{"compound": "InGaS2", "space_group": "R3m", "system": "sheet, 1 layer", "method": "PBE+D3(BJ)", "remark": "doubtful", "electron affinity (EA) [eV]": 4.20}
{"compound": "rhombohedral Y₃AlO₆", "space_group": "R3, no. 146", "method": "DFT-r2SCAN", "formation enthalpy [eV per atom]": -3.68}
{"compound": "fluorite CdF2", "space_group": "Fm-3m", "system": "(111) surface, 19.0 Å film", "method": "DFT-PBE", "electron affinity (EA) [eV]": 5.31, "experiment": "CdF2 (fluorite, Fm-3m): electron affinity 4 eV (single crystal, photoemission yield)"}
{"compound": "monoclinic Ti₅C₂N₃", "space_group": "C2/m, no. 12", "system": "neutral titanium-site vacancy (site 1 of 3), 30-atom host supercell, chemical potentials taken from the elemental phases", "method": "PET-OMat-S (machine-learned potential)", "formation energy [eV]": 4.73}
{"compound": "trigonal TiTaNb₂N₄", "space_group": "P3m1, no. 156", "system": "neutral nitrogen-site vacancy (next to 3 Nb and 3 Ta), 32-atom host supercell, chemical potentials taken from the elemental phases", "method": "DFT-r2SCAN", "formation energy [eV]": 4.63}
{"compound": "rhombohedral Zn₅S₃Se₂", "space_group": "R3m, no. 160", "system": "(112̄0)-oriented surface, 3.9 Å thin film", "method": "SevenNet-0 (machine-learned potential)", "surface formation energy [J/m^2]": 0.28}
{"compound": "monoclinic Mo₄Se₅S₃", "space_group": "Cm, no. 8", "system": "two-dimensional structure, 2 ML", "method": "HSE06@PBE", "theoretical direct band gap [eV]": 1.882}
{"compound": "orthorhombic Hg₂GeO₄", "space_group": "Fddd, no. 70", "system": "two-dimensional structure, 2 ML", "method": "PBE+D3(BJ)", "average nearest-neighbor distance [Å]": 1.851, "thickness d from the bottommost to the topmost atom [Å]": 5.159, "mean layer spacing [Å]": 3.206}
{"compound": "In5AlP4As2", "space_group": "P3m1", "system": "neutral Al-on-In antisite (site 4 of 5), 36-atom cell, from the pure elements", "method": "DFT-r2SCAN", "remark": "doubtful", "formation energy [eV]": -0.67}
{"compound": "TiSSe", "system": "neutral selenium antisite on the sulfur site in a sheet, supercell of 36 atoms", "method": "DFT-PBEsol", "work function [eV]": 5.45}
{"compound": "orthorhombic InAlPSb", "space_group": "Pmm2, no. 25", "system": "lead at the indium position, site fraction 1/8", "method": "RPBE", "theoretical highest occupied to lowest unoccupied eigenvalue gap [eV]": 0.000}
{"compound": "In", "system": "(001)-cut slab, t ≈ 7 Å, outermost In atoms replaced with Ag", "method": "DFT-PBE", "work function [eV]": 3.97}
{"compound": "zinc blende GaBi", "system": "mercury at the gallium position, site fraction 1/16", "method": "DFT-PBE", "DOS near EF (about ±0.4 eV) [states/eV per atom]": 0.181}
{"compound": "ilmenite LiNbO₃", "system": "(0001)-oriented surface, 18.5 Å thin film", "method": "MACE-MPA-0 (machine-learned potential)", "surface formation energy [J/m^2]": 0.36}
{"compound": "triclinic CuSe₂O₅", "space_group": "P1̄, no. 2", "system": "iron at the copper position, site fraction 1/4", "method": "rev-vdW-DF2", "remark": "doubtful: the moment doesn't fit the electron count, so bands are partly filled on this k-mesh", "net spin magnetic moment per cell [μ_B]": 3.875, "highest spin magnetic moment among all atomic sites [μ_B]": 3.780}
{"compound": "hexagonal Ca₃Ag₃P₂As", "space_group": "P6̄2m, no. 189", "system": "(101̄0)-oriented surface, 18.1 Å thin film", "method": "DFT-PBEsol", "work function [eV]": 2.39}
{"compound": "alpha-Mg₃Sb₂", "system": "neutral fluorine interstitial defect, Mg-rich limit, 30-atom supercell", "method": "DFT-PBEsol", "formation energy [eV]": -3.43}
{"compound": "zinc blende InSb", "space_group": "F4̄3m, no. 216", "method": "revPBE+D3(BJ)", "volume [Å^3/atom]": 35.0, "experiment": "volume 33.85 Å³/atom (diffraction)"}
{"compound": "trigonal GaAlNAs", "space_group": "P3m1, no. 156", "system": "neutral gallium-site vacancy (4-fold site), 32-atom host supercell, chemical potentials taken from the elemental phases", "method": "PET-OMAD-S (machine-learned potential)", "formation energy [eV]": 0.13}
{"compound": "defect chalcopyrite ZnAl₂Se₄", "system": "neutral aluminum-site vacancy (site 1 of 2), supercell of 35 atoms", "method": "DFT (LDA)", "net spin magnetic moment per cell [μ_B]": 1, "highest spin magnetic moment among all atomic sites [μ_B]": 0.447}
{"compound": "GeSi3", "space_group": "P2/m", "system": "Al substituting for Si (next to 1 Ge and 3 Si), 1 in 24", "method": "r2SCAN+SOC", "remark": "doubtful: it includes the strain energy of another functional's geometry", "energy of substitution [eV]": 0.77}
{"compound": "monoclinic TaWSe₄", "space_group": "C2/m, no. 12", "system": "two-dimensional structure, number of layers: 1", "method": "PET-MAD-S 1.6 (machine-learned potential)", "remark": "doubtful: it includes the strain energy of another functional's geometry", "formation enthalpy [eV per atom]": -0.76}
{"compound": "SnGe2Si7", "space_group": "Cm", "system": "neutral Ge vacancy (next to 4 Si), 30-atom cell", "method": "DFT-PBEsol", "remark": "doubtful", "net spin magnetic moment per cell [μ_B]": 0.172, "highest spin magnetic moment among all atomic sites [μ_B]": 0.020}
{"compound": "trigonal MgZn₂S₂Se", "space_group": "P3m1, no. 156", "system": "neutral interstitial selenium, supercell of 24 atoms", "method": "HSE06@PBE", "theoretical widest band gap in the vicinity of the Fermi level [eV]": 2.685, "theoretical highest occupied to lowest unoccupied eigenvalue gap [eV]": 2.685}